Computed values

Experimentally, undoped HgAgPS4 (Pc) has a band gap of 2.63 eV (optical band gap). With HSE06 hybrid DFT, we obtain for Cl replacing S (site 1 of 4) in HgAgPS4 (Pc) (1/16 substitution) a calculated width of the largest electronic gap close to EF of 1.927 eV and a calculated E_LUMO − E_HOMO of 0.000 eV.

Calculations on GaAgSTe (I2_12_12_1) with HSE06 hybrid DFT yield a calculated width of the largest electronic gap close to EF of 1.573 eV and a calculated E_LUMO − E_HOMO of 1.573 eV.

Calculations on Cs2Al2P2O9 (P-1) with r2SCAN meta-GGA yield a calculated width of the largest electronic gap close to EF of 5.754 eV and a calculated E_LUMO − E_HOMO of 5.754 eV.

Experimentally, undoped AlAgS2 (I-42d) has a band gap of 3.13 eV (single crystal, room-temperature gap). With HSE06 hybrid DFT, we obtain for Sc replacing Ag in chalcopyrite AlAgS2 (I-42d) (1/8 substitution) (remark: doubtful: the moment doesn't fit the electron count, so bands are partly filled on this k-mesh) a calculated width of the largest electronic gap close to EF of 2.633 eV, a calculated E_LUMO − E_HOMO of 0.000 eV, a total spin moment per cell of 1.75 Bohr magnetons and a largest local spin magnetic moment μ_spin of 0.831 Bohr magnetons.

With r2SCAN meta-GGA, we obtain for Sn substituting for In (next to 2 As and 2 P) in In2Ga5P6As (P1) (1 in 4) a calculated width of the largest electronic gap close to EF of 1.250 eV and a calculated E_LUMO − E_HOMO of 0.000 eV.

Calculations on a neutral O vacancy in Cs2IrPdO6 (P-3m1) (30-atom cell) with HSE12s (remark: not the ground state) yield a calculated width of the largest electronic gap close to EF of 0.978 eV, a calculated E_LUMO − E_HOMO of 0.978 eV, a total spin moment per cell of 9 Bohr magnetons and a largest local spin magnetic moment μ_spin of 1.438 Bohr magnetons.

Calculations on YLiFr2At6 (Fm-3m) with mBEEF yield a calculated width of the largest electronic gap close to EF of 3.201 eV and a calculated E_LUMO − E_HOMO of 3.201 eV.

With r2SCAN+D3(BJ), we obtain for a neutral P-site vacancy (site 3 of 4) in Al6InP7 (I-4m2) (28-atom simulation cell) a calculated width of the largest electronic gap close to EF of 1.038 eV and a calculated E_LUMO − E_HOMO of 0.000 eV.

Calculations on a neutral Rb-site vacancy in AgRbCsSb (P2_1/m) (32-atom simulation cell) with DSH (remark: doubtful: the k-mesh, or the interpolation on it, may be too coarse) yield a calculated width of the largest electronic gap close to EF of 1.534 eV.

With r2SCAN meta-GGA, we obtain for a neutral Rb vacancy (site 1 of 2) in RbSbS2 (P-1) (32-atom cell) a calculated width of the largest electronic gap close to EF of 1.588 eV and a calculated E_LUMO − E_HOMO of 0.268 eV.

With N12-SX, we obtain for Mn replacing Cd (site 4 of 5) in HgCd5Te6 (P1) (1/10 substitution) a calculated width of the largest electronic gap close to EF of 1.113 eV, a calculated E_LUMO − E_HOMO of 1.113 eV, a total spin moment per cell of 5 Bohr magnetons and a largest local spin magnetic moment μ_spin of 4.314 Bohr magnetons.

In experiments on Cs2TeBr6 (Fm-3m), the optical gap is 1.9 eV (powder, absorption edge). With HSE12s, we obtain for vacancy-ordered double perovskite Cs2TeBr6 (Fm-3m) a calculated width of the largest electronic gap close to EF of 2.643 eV and a calculated E_LUMO − E_HOMO of 2.643 eV.

With HSE06 hybrid DFT, we obtain for Hg2Zn2S3Se (Cm) a calculated width of the largest electronic gap close to EF of 1.376 eV and a calculated E_LUMO − E_HOMO of 1.376 eV.

With WC, we obtain for As replacing Al in sodalite-type Al6Ca4O13 (16.7% As substitution) a calculated width of the largest electronic gap close to EF of 3.387 eV and a calculated E_LUMO − E_HOMO of 3.387 eV.

Calculations on a neutral Cd antisite on the In site (site 2 of 2) in SnIn2CdO6 (R3) (30-atom simulation cell) with HSE06 hybrid DFT yield a calculated width of the largest electronic gap close to EF of 2.133 eV, a calculated E_LUMO − E_HOMO of 0.000 eV, a total spin moment per cell of 1 Bohr magnetons and a largest local spin magnetic moment μ_spin of 0.148 Bohr magnetons.

With DSH, we obtain for Ge replacing Mg (4-fold site) in Mg3BN3 (P6_3/mmc) (1/24 substitution) a calculated width of the largest electronic gap close to EF of 2.020 eV and a calculated E_LUMO − E_HOMO of 2.020 eV.

With HSEsol, we obtain for S replacing Br (next to 1 Ca and 2 Pb) in a sheet of PbCa2Br6 (1/18 substitution) a calculated width of the largest electronic gap close to EF of 3.195 eV, a total spin moment per cell of 1 Bohr magnetons and a largest local spin magnetic moment μ_spin of 0.473 Bohr magnetons.

Calculations on a neutral F vacancy (1-fold site) in TlAlF4 (C2/c) (24-atom cell) with HSE06 hybrid DFT yield a calculated width of the largest electronic gap close to EF of 4.001 eV and a calculated E_LUMO − E_HOMO of 0.000 eV.

Calculations on Zn replacing Li (site 3 of 3) in NbLi2O3 (C2/m) (1/12 substitution) with HSE06 hybrid DFT yield a calculated width of the largest electronic gap close to EF of 2.322 eV, a calculated E_LUMO − E_HOMO of 0.888 eV, a total spin moment per cell of 1 Bohr magnetons and a largest local spin magnetic moment μ_spin of 0.393 Bohr magnetons.

With GGA-PBEsol, we obtain for Ge replacing Bi in Bi4Au3La3 (I-43d) (1/16 substitution) a calculated width of the largest electronic gap close to EF of 0.402 eV and a calculated E_LUMO − E_HOMO of 0.000 eV.

Calculations on Ge replacing Mg in MgC2 (P4_2/mnm) (1/16 substitution) with DD-PBE0 yield a calculated width of the largest electronic gap close to EF of 2.804 eV and a calculated E_LUMO − E_HOMO of 2.804 eV.

With r2SCAN meta-GGA, we obtain for Se replacing Br (site 2 of 2) in InTl2ScBr6 (R3) (1/18 substitution) a calculated width of the largest electronic gap close to EF of 1.117 eV and a calculated E_LUMO − E_HOMO of 0.484 eV.

Calculations on Pb replacing Cu in delafossite AlCuO2 (R-3m) (25% Pb substitution) with GGA-PBEsol yield a calculated width of the largest electronic gap close to EF of 0.368 eV and a calculated E_LUMO − E_HOMO of 0.000 eV.

Calculations on Ag replacing Mg (site 2 of 6) in ordered Mg0.75Zn0.25O (R3m) (5.56% Ag substitution) with HSE06 hybrid DFT yield a calculated width of the largest electronic gap close to EF of 2.352 eV, a calculated E_LUMO − E_HOMO of 1.520 eV, a total spin moment per cell of 1 Bohr magnetons and a largest local spin magnetic moment μ_spin of 0.410 Bohr magnetons.